Simulation summary

With PBEsol, we obtain for beryllium telluride (P4₂/mnm) (remark: without LO-TO splitting) a highest optical phonon frequency at Γ of 512 cm-1. Measurements on BeTe (F-43m) find a highest zone-centre phonon of 461 cm⁻¹ (film, Raman scattering). With MACE-MPA-0 (machine-learned potential), we obtain for AlGaPBi (Cc) (remark: without LO-TO splitting) a highest optical phonon frequency at Γ of 375 cm-1.